We ran DFT-r2SCAN on AgMg2AlTe4 (I-42m) and found that its lattice thermal conductivity along a at 300 K by the Boltzmann equation in r2SCAN is 2.91 W/(m K), its lattice thermal conductivity along b at 300 K by the Boltzmann equation in r2SCAN is 2.91 W/(m K), its lattice thermal conductivity along c at 300 K by the Boltzmann equation in r2SCAN is 2.92 W/(m K), its free path beyond which half of the heat is carried at 300 K by the Boltzmann equation in r2SCAN is 108.0 nm, its mean lattice thermal conductivity with one isotope of each element at 300 K by the Boltzmann equation in r2SCAN is 2.94 W/(m K) and its share of the heat-carrying phonons' scattering that is by four-phonon collisions at 300 K by the Boltzmann equation in r2SCAN is 22.2 %.

We ran r²SCAN+rVV10 on Li2InAlTe4 (I-4) and found that its lattice thermal conductivity along a at 300 K by the Boltzmann equation in r2SCAN is 3.98 W/(m K), its lattice thermal conductivity along b at 300 K by the Boltzmann equation in r2SCAN is 3.98 W/(m K), its lattice thermal conductivity along c at 300 K by the Boltzmann equation in r2SCAN is 5.33 W/(m K), its free path beyond which half of the heat is carried at 300 K by the Boltzmann equation in r2SCAN is 98.1 nm, its mean lattice thermal conductivity with one isotope of each element at 300 K by the Boltzmann equation in r2SCAN is 4.53 W/(m K) and its share of the heat-carrying phonons' scattering that is by four-phonon collisions at 300 K by the Boltzmann equation in r2SCAN is 17.3 %.

When ZnAlSbTe (R3m) is calculated with DFT-r2SCAN, the lattice thermal conductivity along a at 300 K by the Boltzmann equation in r2SCAN is 16.13 W/(m K), the lattice thermal conductivity along b at 300 K by the Boltzmann equation in r2SCAN is 16.13 W/(m K), the lattice thermal conductivity along c at 300 K by the Boltzmann equation in r2SCAN is 14.41 W/(m K), the free path beyond which half of the heat is carried at 300 K by the Boltzmann equation in r2SCAN is 92.4 nm, the mean lattice thermal conductivity with one isotope of each element at 300 K by the Boltzmann equation in r2SCAN is 16.18 W/(m K) and the share of the heat-carrying phonons' scattering that is by four-phonon collisions at 300 K by the Boltzmann equation in r2SCAN is 15.1 %.

We ran DFT-r2SCAN on AlTaO4 (Pbcn) and found that its lattice thermal conductivity along a at 300 K by the Boltzmann equation in r2SCAN is 14.09 W/(m K), its lattice thermal conductivity along b at 300 K by the Boltzmann equation in r2SCAN is 6.89 W/(m K), its lattice thermal conductivity along c at 300 K by the Boltzmann equation in r2SCAN is 12.61 W/(m K), its free path beyond which half of the heat is carried at 300 K by the Boltzmann equation in r2SCAN is 48.0 nm, its mean lattice thermal conductivity with one isotope of each element at 300 K by the Boltzmann equation in r2SCAN is 11.24 W/(m K) and its share of the heat-carrying phonons' scattering that is by four-phonon collisions at 300 K by the Boltzmann equation in r2SCAN is 4.6 %. In the lab, AlTaO4 (C2/m) shows a thermal conductivity of 3.9 W/(m K) (polycrystal, 94.5% dense, 298 K, laser flash with DSC heat capacity).

We ran r²SCAN+rVV10 on Sr3Ge2O7 (I4/mmm) and found that its lattice thermal conductivity along a at 300 K by the Boltzmann equation in r2SCAN is 9.99 W/(m K), its lattice thermal conductivity along b at 300 K by the Boltzmann equation in r2SCAN is 9.99 W/(m K), its lattice thermal conductivity along c at 300 K by the Boltzmann equation in r2SCAN is 5.64 W/(m K), its free path beyond which half of the heat is carried at 300 K by the Boltzmann equation in r2SCAN is 33.3 nm, its mean lattice thermal conductivity with one isotope of each element at 300 K by the Boltzmann equation in r2SCAN is 8.59 W/(m K) and its share of the heat-carrying phonons' scattering that is by four-phonon collisions at 300 K by the Boltzmann equation in r2SCAN is 5.0 %.

We ran DFT-r2SCAN on pyrochlore Lu2Ge2O7 (Fd-3m) and found that its lattice thermal conductivity along a at 300 K by the Boltzmann equation in r2SCAN is 4.42 W/(m K), its lattice thermal conductivity along b at 300 K by the Boltzmann equation in r2SCAN is 4.42 W/(m K), its lattice thermal conductivity along c at 300 K by the Boltzmann equation in r2SCAN is 4.42 W/(m K), its free path beyond which half of the heat is carried at 300 K by the Boltzmann equation in r2SCAN is 40.8 nm, its mean lattice thermal conductivity with one isotope of each element at 300 K by the Boltzmann equation in r2SCAN is 4.44 W/(m K) and its share of the heat-carrying phonons' scattering that is by four-phonon collisions at 300 K by the Boltzmann equation in r2SCAN is 14.7 %.

We ran DFT-r2SCAN on stillwellite (CeSiBO5) (P31) (remark: without scattering by spins) and found that its lattice thermal conductivity along a at 300 K by the Boltzmann equation in r2SCAN is 3.54 W/(m K), its lattice thermal conductivity along b at 300 K by the Boltzmann equation in r2SCAN is 3.54 W/(m K), its lattice thermal conductivity along c at 300 K by the Boltzmann equation in r2SCAN is 6.11 W/(m K), its mean lattice thermal conductivity with one isotope of each element at 300 K by the Boltzmann equation in r2SCAN is 4.42 W/(m K) and its lattice thermal conductivity in its best direction at 300 K by the Boltzmann equation in r2SCAN is 6.11 W/(m K).

We ran DFT-r2SCAN on MgSn2O5 (Cmcm) and found that its lattice thermal conductivity along a at 300 K by the Boltzmann equation in r2SCAN is 11.49 W/(m K), its lattice thermal conductivity along b at 300 K by the Boltzmann equation in r2SCAN is 10.02 W/(m K), its lattice thermal conductivity along c at 300 K by the Boltzmann equation in r2SCAN is 11.69 W/(m K), its free path beyond which half of the heat is carried at 300 K by the Boltzmann equation in r2SCAN is 99.6 nm, its mean lattice thermal conductivity with one isotope of each element at 300 K by the Boltzmann equation in r2SCAN is 11.19 W/(m K) and its share of the heat-carrying phonons' scattering that is by four-phonon collisions at 300 K by the Boltzmann equation in r2SCAN is 10.2 %.

We ran r²SCAN+rVV10 on Cd2ZnTe3 (Cc) and found that its lattice thermal conductivity along a at 300 K by the Boltzmann equation in r2SCAN is 4.20 W/(m K), its lattice thermal conductivity along b at 300 K by the Boltzmann equation in r2SCAN is 3.79 W/(m K), its lattice thermal conductivity along c at 300 K by the Boltzmann equation in r2SCAN is 3.83 W/(m K), its free path beyond which half of the heat is carried at 300 K by the Boltzmann equation in r2SCAN is 156.0 nm, its mean lattice thermal conductivity with one isotope of each element at 300 K by the Boltzmann equation in r2SCAN is 3.98 W/(m K) and its share of the heat-carrying phonons' scattering that is by four-phonon collisions at 300 K by the Boltzmann equation in r2SCAN is 22.0 %.

We ran DFT-r2SCAN on Cu6ZnFe2Si3S12 (I-4) (remark: without scattering by spins) and found that its lattice thermal conductivity along a at 300 K by the Boltzmann equation in r2SCAN is 5.67 W/(m K), its lattice thermal conductivity along b at 300 K by the Boltzmann equation in r2SCAN is 5.67 W/(m K), its lattice thermal conductivity along c at 300 K by the Boltzmann equation in r2SCAN is 5.83 W/(m K), its mean lattice thermal conductivity with one isotope of each element at 300 K by the Boltzmann equation in r2SCAN is 5.75 W/(m K) and its lattice thermal conductivity in its best direction at 300 K by the Boltzmann equation in r2SCAN is 5.83 W/(m K).

When Li2Cd2O3 (C2/m) is calculated with DFT-r2SCAN, the lattice thermal conductivity along a at 300 K by the Boltzmann equation in r2SCAN is 5.59 W/(m K), the lattice thermal conductivity along b at 300 K by the Boltzmann equation in r2SCAN is 6.67 W/(m K), the lattice thermal conductivity along c at 300 K by the Boltzmann equation in r2SCAN is 5.81 W/(m K), the free path beyond which half of the heat is carried at 300 K by the Boltzmann equation in r2SCAN is 32.6 nm, the mean lattice thermal conductivity with one isotope of each element at 300 K by the Boltzmann equation in r2SCAN is 5.64 W/(m K) and the share of the heat-carrying phonons' scattering that is by four-phonon collisions at 300 K by the Boltzmann equation in r2SCAN is 6.5 %.

We ran DFT-r2SCAN on PrGa3(BO3)4 (R32) and found that its lattice thermal conductivity along a at 300 K by the Boltzmann equation in r2SCAN is 4.82 W/(m K), its lattice thermal conductivity along b at 300 K by the Boltzmann equation in r2SCAN is 4.82 W/(m K), its lattice thermal conductivity along c at 300 K by the Boltzmann equation in r2SCAN is 5.29 W/(m K), its free path beyond which half of the heat is carried at 300 K by the Boltzmann equation in r2SCAN is 12.8 nm, its mean lattice thermal conductivity with one isotope of each element at 300 K by the Boltzmann equation in r2SCAN is 5.03 W/(m K) and its share of the heat-carrying phonons' scattering that is by four-phonon collisions at 300 K by the Boltzmann equation in r2SCAN is 18.1 %.

We ran r²SCAN+rVV10 on ordered Cd0.5Zn0.5Sb (P212121) and found that its lattice thermal conductivity along a at 300 K by the Boltzmann equation in r2SCAN is 0.96 W/(m K), its lattice thermal conductivity along b at 300 K by the Boltzmann equation in r2SCAN is 1.15 W/(m K), its lattice thermal conductivity along c at 300 K by the Boltzmann equation in r2SCAN is 1.21 W/(m K), its free path beyond which half of the heat is carried at 300 K by the Boltzmann equation in r2SCAN is 74.6 nm, its mean lattice thermal conductivity with one isotope of each element at 300 K by the Boltzmann equation in r2SCAN is 1.11 W/(m K) and its share of the heat-carrying phonons' scattering that is by four-phonon collisions at 300 K by the Boltzmann equation in r2SCAN is 11.5 %.

When Mg3In2Se6 (R3) is calculated with r²SCAN+rVV10, the lattice thermal conductivity along a at 300 K by the Boltzmann equation in r2SCAN is 3.21 W/(m K), the lattice thermal conductivity along b at 300 K by the Boltzmann equation in r2SCAN is 3.21 W/(m K), the lattice thermal conductivity along c at 300 K by the Boltzmann equation in r2SCAN is 3.88 W/(m K), the free path beyond which half of the heat is carried at 300 K by the Boltzmann equation in r2SCAN is 80.7 nm, the mean lattice thermal conductivity with one isotope of each element at 300 K by the Boltzmann equation in r2SCAN is 3.48 W/(m K) and the share of the heat-carrying phonons' scattering that is by four-phonon collisions at 300 K by the Boltzmann equation in r2SCAN is 9.0 %.

We ran DFT-r2SCAN on delafossite AgAlO2 (R-3m) and found that its lattice thermal conductivity along a at 300 K by the Boltzmann equation in r2SCAN is 45.93 W/(m K), its lattice thermal conductivity along b at 300 K by the Boltzmann equation in r2SCAN is 45.93 W/(m K), its lattice thermal conductivity along c at 300 K by the Boltzmann equation in r2SCAN is 37.38 W/(m K), its free path beyond which half of the heat is carried at 300 K by the Boltzmann equation in r2SCAN is 47.7 nm, its mean lattice thermal conductivity with one isotope of each element at 300 K by the Boltzmann equation in r2SCAN is 43.55 W/(m K) and its share of the heat-carrying phonons' scattering that is by four-phonon collisions at 300 K by the Boltzmann equation in r2SCAN is 12.7 %.

When MgCdTeS (R3m) is calculated with r²SCAN+rVV10, the lattice thermal conductivity along a at 300 K by the Boltzmann equation in r2SCAN is 7.84 W/(m K), the lattice thermal conductivity along b at 300 K by the Boltzmann equation in r2SCAN is 7.84 W/(m K), the lattice thermal conductivity along c at 300 K by the Boltzmann equation in r2SCAN is 5.22 W/(m K), the free path beyond which half of the heat is carried at 300 K by the Boltzmann equation in r2SCAN is 25.7 nm, the mean lattice thermal conductivity with one isotope of each element at 300 K by the Boltzmann equation in r2SCAN is 7.17 W/(m K) and the share of the heat-carrying phonons' scattering that is by four-phonon collisions at 300 K by the Boltzmann equation in r2SCAN is 23.3 %.

When Sc2SnTe4 (C2/m) is calculated with r²SCAN+rVV10 (remark: without scattering by electrons), the lattice thermal conductivity along a at 300 K by the Boltzmann equation in r2SCAN is 1.08 W/(m K), the lattice thermal conductivity along b at 300 K by the Boltzmann equation in r2SCAN is 1.80 W/(m K), the lattice thermal conductivity along c at 300 K by the Boltzmann equation in r2SCAN is 1.26 W/(m K), the mean lattice thermal conductivity with one isotope of each element at 300 K by the Boltzmann equation in r2SCAN is 1.39 W/(m K) and the lattice thermal conductivity in its best direction at 300 K by the Boltzmann equation in r2SCAN is 1.80 W/(m K).

When CaFe2O4-type BaDy2O4 is calculated with DFT-r2SCAN, the lattice thermal conductivity along a at 300 K by the Boltzmann equation in r2SCAN is 4.33 W/(m K), the lattice thermal conductivity along b at 300 K by the Boltzmann equation in r2SCAN is 9.18 W/(m K), the lattice thermal conductivity along c at 300 K by the Boltzmann equation in r2SCAN is 3.87 W/(m K), the free path beyond which half of the heat is carried at 300 K by the Boltzmann equation in r2SCAN is 34.9 nm, the mean lattice thermal conductivity with one isotope of each element at 300 K by the Boltzmann equation in r2SCAN is 5.82 W/(m K) and the share of the heat-carrying phonons' scattering that is by four-phonon collisions at 300 K by the Boltzmann equation in r2SCAN is 5.3 %.

When Mg2VN3 (Cmc21) is calculated with r²SCAN+rVV10, the lattice thermal conductivity along a at 300 K by the Boltzmann equation in r2SCAN is 30.82 W/(m K), the lattice thermal conductivity along b at 300 K by the Boltzmann equation in r2SCAN is 36.67 W/(m K), the lattice thermal conductivity along c at 300 K by the Boltzmann equation in r2SCAN is 38.06 W/(m K), the free path beyond which half of the heat is carried at 300 K by the Boltzmann equation in r2SCAN is 86.8 nm, the mean lattice thermal conductivity with one isotope of each element at 300 K by the Boltzmann equation in r2SCAN is 36.16 W/(m K) and the share of the heat-carrying phonons' scattering that is by four-phonon collisions at 300 K by the Boltzmann equation in r2SCAN is 3.2 %.

When RaAl2O4 (P6322) is calculated with DFT-r2SCAN, the lattice thermal conductivity along a at 300 K by the Boltzmann equation in r2SCAN is 1.78 W/(m K), the lattice thermal conductivity along b at 300 K by the Boltzmann equation in r2SCAN is 1.78 W/(m K), the lattice thermal conductivity along c at 300 K by the Boltzmann equation in r2SCAN is 3.80 W/(m K), the free path beyond which half of the heat is carried at 300 K by the Boltzmann equation in r2SCAN is 1.8 nm, the mean lattice thermal conductivity with one isotope of each element at 300 K by the Boltzmann equation in r2SCAN is 2.46 W/(m K) and the share of the heat-carrying phonons' scattering that is by four-phonon collisions at 300 K by the Boltzmann equation in r2SCAN is 20.8 %.

When NaMg2F5 (Cmcm) is calculated with DFT-r2SCAN, the lattice thermal conductivity along a at 300 K by the Boltzmann equation in r2SCAN is 5.85 W/(m K), the lattice thermal conductivity along b at 300 K by the Boltzmann equation in r2SCAN is 3.82 W/(m K), the lattice thermal conductivity along c at 300 K by the Boltzmann equation in r2SCAN is 4.73 W/(m K), the free path beyond which half of the heat is carried at 300 K by the Boltzmann equation in r2SCAN is 9.9 nm, the mean lattice thermal conductivity with one isotope of each element at 300 K by the Boltzmann equation in r2SCAN is 4.81 W/(m K) and the share of the heat-carrying phonons' scattering that is by four-phonon collisions at 300 K by the Boltzmann equation in r2SCAN is 13.7 %.

We ran DFT-r2SCAN on InAl2N3 (Cmc21) and found that its lattice thermal conductivity along a at 300 K by the Boltzmann equation in r2SCAN is 60.91 W/(m K), its lattice thermal conductivity along b at 300 K by the Boltzmann equation in r2SCAN is 65.37 W/(m K), its lattice thermal conductivity along c at 300 K by the Boltzmann equation in r2SCAN is 64.87 W/(m K), its free path beyond which half of the heat is carried at 300 K by the Boltzmann equation in r2SCAN is 784.2 nm, its mean lattice thermal conductivity with one isotope of each element at 300 K by the Boltzmann equation in r2SCAN is 63.91 W/(m K) and its share of the heat-carrying phonons' scattering that is by four-phonon collisions at 300 K by the Boltzmann equation in r2SCAN is 3.0 %.

We ran r²SCAN+rVV10 on ordered Hg0.25Cd0.75Te (P-43m) and found that its lattice thermal conductivity along a at 300 K by the Boltzmann equation in r2SCAN is 1.24 W/(m K), its lattice thermal conductivity along b at 300 K by the Boltzmann equation in r2SCAN is 1.24 W/(m K), its lattice thermal conductivity along c at 300 K by the Boltzmann equation in r2SCAN is 1.24 W/(m K), its free path beyond which half of the heat is carried at 300 K by the Boltzmann equation in r2SCAN is 14.3 nm, its mean lattice thermal conductivity with one isotope of each element at 300 K by the Boltzmann equation in r2SCAN is 1.25 W/(m K) and its share of the heat-carrying phonons' scattering that is by four-phonon collisions at 300 K by the Boltzmann equation in r2SCAN is 37.0 %.

We ran DFT-r2SCAN on K2Sb4O11 (C2/m) and found that its lattice thermal conductivity along a at 300 K by the Boltzmann equation in r2SCAN is 0.76 W/(m K), its lattice thermal conductivity along b at 300 K by the Boltzmann equation in r2SCAN is 1.09 W/(m K), its lattice thermal conductivity along c at 300 K by the Boltzmann equation in r2SCAN is 1.01 W/(m K), its free path beyond which half of the heat is carried at 300 K by the Boltzmann equation in r2SCAN is 1.6 nm, its mean lattice thermal conductivity with one isotope of each element at 300 K by the Boltzmann equation in r2SCAN is 0.96 W/(m K) and its share of the heat-carrying phonons' scattering that is by four-phonon collisions at 300 K by the Boltzmann equation in r2SCAN is 18.7 %.